Simulation summary

Q: What does hybrid DFT (HSE06) give for Ba2TiO4 in I4/mmm?
A: The calculated band gap is 3.22 eV.

Task: estimate the DFT-PBE result for VTaCSi in R3m (+2% uniaxial strain along [0001], other dimensions held).
Answer: calculated band gap 0.00 eV

Task: estimate the mBJ result for SrZrO$_3$ in P4mm.
Answer: calculated band gap 4.36 eV

Task: estimate the PBE0@PBE result for Na$_2$CdSe$_2$O$_6$ in R-3m.
Answer: calculated band gap 6.03 eV

Q: What does r2SCAN+D4 give for Ga2NP in P-6m2?
A: The calculated band gap is 0.00 eV.

Task: estimate the hybrid DFT (HSE06) result for GeSi$_7$ in P-4m2.
Answer: calculated band gap 1.19 eV

Task: estimate the GW (G0W0 from PBE) result for RbBr in Pm-3m (+2.25% [001]/[110] shear strain).
Answer: calculated band gap 6.89 eV
Measurements on unstrained RbBr (rocksalt, Fm-3m) find a band gap of 7.4 eV.

Task: estimate the hybrid DFT (HSE06) result for SnSi$_6$Ge$_7$ in C2.
Answer: calculated band gap 1.08 eV

Task: estimate the HSE06@PBE result for anti-Ruddlesden–Popper Ca$_4$Bi$_2$O.
Answer: calculated band gap 1.58 eV

Task: estimate the GFN1-xTB (tight binding) result for SnSi3C4 in R3m.
Answer: calculated band gap 0.00 eV

Q: What does DFT-PBEsol give for FeSi-type RuSi in P213?
A: The calculated band gap is 0.22 eV.
In experiments on it, the band gap is 0.31 eV (activated resistivity).

Task: estimate the DFT-PBE result for In$_2$HfNbSi$_2$ in P-3m1.
Answer: calculated band gap 0.00 eV

Q: What does GW (G0W0 from LDA) give for B1 LiCl (ε_[111] = +2%, uniaxial)?
A: The calculated band gap is 8.86 eV.
Experimentally, unstrained LiCl (rock salt, Fm-3m) has a band gap of 9.4 eV (mostly low-temperature values).

Task: estimate the HSEsol result for Y3Sc2InN6 in P2/m (-0.75% uniaxial strain along [100]).
Answer: calculated band gap 1.46 eV

Q: What does WC give for SrHfO$_3$ in Pm-3m (same cell size and shape as SrRuO$_3$)?
A: The calculated band gap is 3.84 eV.
When unstrained SrHfO3 (cubic perovskite, Pm-3m) is measured, the band gap is 6.1 eV.

Task: estimate the WC result for HfNbTi$_2$O$_8$ in Cmm2 (+1.5% [100]/[001] shear strain).
Answer: calculated band gap 0.00 eV

Q: What does DFT-PBE give for HfTiV$_2$N$_4$ in P2/m ((001) in-plane biaxial strain of +1%)?
A: The calculated band gap is 0.00 eV.

Q: What does B3LYP give for La$_2$TaNbO$_8$ in C2 (same cell size and shape as Y$_2$TaNbO$_8$)?
A: The calculated band gap is 5.64 eV.

Q: What does r2SCANh give for TiWTe$_8$ in P422 (+2.4% biaxial (001) strain at constant perpendicular cell length)?
A: The calculated band gap is 0.00 eV.

Task: estimate the optB88-vdW result for Sn$_3$GeO$_8$ in Immm.
Answer: calculated band gap 0.73 eV

Q: What does DFT (r2SCAN) give for SnO$_2$ in I4/mmm?
A: The calculated band gap is 2.49 eV.
Experimentally, SnO2 (tetragonal, P42/mnm) has a band gap of 3.6 eV.

Q: What does DFT (r2SCAN) give for Y2FeCo3B4 in C222?
A: The calculated band gap is 0.00 eV.

Q: What does HSE06@PBE give for SrCd$_2$As$_2$ in P-3m1 ((0001) in-plane biaxial strain of +1.2%)?
A: The calculated band gap is 0.83 eV.

Task: estimate the vdW-DF-C09 result for Ta$_2$AsP in Imm2 ((001) in-plane biaxial strain of -1%).
Answer: calculated band gap 0.00 eV

Q: What does PBE+D3(BJ) give for anti-K2NiF4-type Ca$_4$Sb$_2$O ((001) in-plane biaxial strain of -0.8%)?
A: The calculated band gap is 0.80 eV.

Task: estimate the HSE06@PBE result for GeSi5 in P2/m (at 2 GPa).
Answer: calculated band gap 1.06 eV

Task: estimate the HSE06@PBE result for SnGeO$_4$ in P-42$_1$m (+1.5% [001]/[110] shear strain).
Answer: calculated band gap 2.79 eV

Task: estimate the r2SCAN+rVV10 result for Ga$_3$B$_3$N$_4$P$_2$ in P3m1 (at 6 gigapascals).
Answer: calculated band gap 0.00 eV

Task: estimate the MS2 result for ZrTiNb$_2$N$_4$ in R3m ((0001) in-plane biaxial strain of -2%).
Answer: calculated band gap 0.00 eV

Task: estimate the DFT (LDA) result for ZnLaYO$_4$ in I4mm.
Answer: calculated band gap 0.54 eV

Task: estimate the GLLB-SC result for an ultrathin sheet of SnGeSe$_2$ (+3.2% in-plane uniaxial strain perpendicular to the shortest lattice vector, other dimensions fixed).
Answer: calculated band gap 1.68 eV

Task: estimate the WC result for SrPbTi2O6 in I4mm.
Answer: calculated band gap 1.94 eV
Experimentally, Pb0.5Sr0.5TiO3 (alloy) has an optical gap of 3.55 eV (film).